Simulation summary

Ca$_{4}$BiBr$_{5}$ (space group Cmmm) was studied in r²SCAN+rVV10, where its volume equals 32.9 Å³ per atom.

Within r²SCAN+rVV10, Sr5Nb4O15 (space group P-3c1) is found to have a volume of 13.2 Å³ per atom. In the lab, Sr5Nb4O15 (P-3c1) shows a volume of 13.30 Å³/atom (293 K, diffraction).

V16CuGa7C8 (space group P-6m2) (no spin) was studied in r2SCAN, where its volume equals 11.7 Å³ per atom.

Within r2SCAN, Gd$_{2}$Pt (space group Pnma) is found to have a volume of 25.7 Å³ per atom. As measured, it has a volume of 25.52 Å³/atom (diffraction).

Ti2NbSi (space group P42/n) was studied in r2SCAN, where its volume equals 16.5 Å³ per atom.

Within r2SCAN, Mo$_{3}$PdPtN (space group P2$_{1}$3) is found to have a volume of 13.3 Å³ per atom.

Within r2SCAN, kesterite CZGeS is found to have a volume of 18.6 Å³ per atom.

MgAl$_{2}$Se$_{2}$S$_{2}$ (space group R-3m) was studied in r2SCAN, where its volume equals 23.1 Å³ per atom.

Within HSE06, CuPt$_{2}$S$_{4}$ (space group P2/m) is found to have a volume of 18.0 Å³ per atom.

Within r2SCAN, BaNi$_{2}$Sn$_{2}$ (space group P4/nmm) is found to have a volume of 22.2 Å³ per atom.

Within r2SCAN, Mg$_{2}$HfZr$_{2}$ (space group I4/mmm) is found to have a volume of 22.6 Å³ per atom.

K2GeF6 (space group P63mc) was studied in r2SCAN, where its volume equals 14.5 Å³ per atom. In experiments on K2GeF6 (P-3m1), the volume is 14.13 Å³/atom (diffraction).

Within HSE06, BaW$_{2}$O$_{6}$ (space group Pnnm) is found to have a volume of 13.7 Å³ per atom.

ZrAsSe (space group Immm) was studied in r²SCANh, where its volume equals 20.5 Å³ per atom.

CaNi$_{3}$Ga$_{2}$ (space group P6/mmm) was studied in r2SCAN, where its volume equals 14.8 Å³ per atom.

La$_{7}$Ge$_{3}$ (space group P6$_{3}$mc) was studied in r2SCAN, where its volume equals 32.2 Å³ per atom.

Within r2SCAN, BaAgPb$_{4}$ (space group Cmcm) is found to have a volume of 30.9 Å³ per atom.

Within r2SCAN, Fe6Co (space group R-3m) is found to have a volume of 11.5 Å³ per atom.

CaBi6O4(PO4)4 (space group P-1) was studied in r²SCAN+rVV10, where its volume equals 13.2 Å³ per atom. Experiment gives it a volume of 13.41 Å³/atom (293 K, diffraction).

MnV$_{2}$O$_{5}$ (space group Cmcm) was studied in r²SCAN+U+rVV10, where its volume equals 13.0 Å³ per atom.

Within r2SCAN, ScZn$_{11}$Al (space group C2/m) is found to have a volume of 14.9 Å³ per atom.

Within r²SCANh, HfV3O9 (space group Cc) is found to have a volume of 16.7 Å³ per atom.

Nd$_{2}$NiCoO$_{6}$ (space group P2$_{1}$/c) was studied in r2SCAN, where its volume equals 11.1 Å³ per atom.

CaWN$_{3}$ (space group C2/m) was studied in r2SCAN, where its volume equals 14.5 Å³ per atom.